r2SCAN run on Sc3Hf4TiN8 (space group No. 166) finished: atomic volume = 11 A^3/atom
r2SCAN+rVV10 run on CsRbSe (space group No. 62) finished: atomic volume = 40 A^3/atom
r2SCAN+U run on Mg14NiCrO16 (space group No. 47) finished: atomic volume = 9 A^3/atom
r2SCAN run on TaVRu (space group No. 129) finished: atomic volume = 15 A^3/atom
r2SCAN run on Ca2Pt3AuSi4 (space group P-4m2) finished: atomic volume = 18 A^3/atom
r2SCAN run on LuNbO4 (space group No. 12) finished: atomic volume = 15 A^3/atom
r2SCAN run on Ti2NiP5 (space group No. 62) finished: atomic volume = 14 A^3/atom
r2SCAN run on Nb3NiAl2N (space group No. 227) finished: atomic volume = 14 A^3/atom
r2SCAN run on ScPd3Ga2 (space group P-3m1) finished: atomic volume = 16 A^3/atom
r2SCAN+rVV10 run on SbBO3 (space group No. 15) finished: atomic volume = 14 A^3/atom
r2SCAN run on Cs3CmSb2O6 (space group P-3m1) finished: atomic volume = 23 A^3/atom
r2SCAN run on Sr4MgZn3 (space group Pmm2) finished: atomic volume = 33 A^3/atom
r2SCAN run on Ti8Sn2Te (space group No. 12) finished: atomic volume = 18 A^3/atom
r2SCAN run on Y6CoS5 (space group No. 12) finished: atomic volume = 22 A^3/atom
r2SCAN run on Cs2K2PuO6 (space group No. 12) finished: atomic volume = 22 A^3/atom
r2SCAN+rVV10 run on C16H36Cu2F12N6O4P2 (space group No. 2) finished: atomic volume = 9 A^3/atom
r2SCAN run on Nb3Ni3Rh2 (space group Pmmm) finished: atomic volume = 14 A^3/atom
r2SCAN run on Ba2In2Sn2As (space group No. 12) finished: atomic volume = 33 A^3/atom
r2SCAN+rVV10 run on FrGaSe2 (space group No. 15) finished: atomic volume = 34 A^3/atom
r2SCAN run on Sr2Cu3SnGe4 (space group P-4m2) finished: atomic volume = 20 A^3/atom
r2SCAN run on Ca7Al3N2 (space group No. 65) finished: atomic volume = 24 A^3/atom
r2SCAN+rVV10 run on Cs2Hg2MnCl4 (space group No. 139) finished: atomic volume = 30 A^3/atom
r2SCAN run on La2Ir2Si2C (space group No. 12) finished: atomic volume = 19 A^3/atom
r2SCAN run on TaPd5 (space group C2/m) finished: atomic volume = 15 A^3/atom
r2SCAN run on Zr3Ru2 (space group No. 123) finished: atomic volume = 18 A^3/atom
r2SCAN+rVV10 run on ordered Cs0.5Na2.5Sb (space group No. 71) finished: atomic volume = 38 A^3/atom
r2SCAN run on Sm2NiGa9Ge2 (space group No. 129) finished: atomic volume = 19 A^3/atom; vs experiment: volume 18.60 Å³/atom (298 K, diffraction)
r2SCAN+rVV10 run on RbLiHg2Cl6 (space group No. 148) finished: atomic volume = 29 A^3/atom
r2SCAN+rVV10 run on Fr2AgSbBr6 (space group No. 225) finished: atomic volume = 35 A^3/atom
r2SCAN run on BaIn4 (space group No. 2) finished: atomic volume = 30 A^3/atom
r2SCAN run on BaIrO2 (space group No. 63) finished: atomic volume = 17 A^3/atom
r2SCAN+rVV10 run on ordered KBr0.75Cl0.25 (space group No. 221) finished: atomic volume = 34 A^3/atom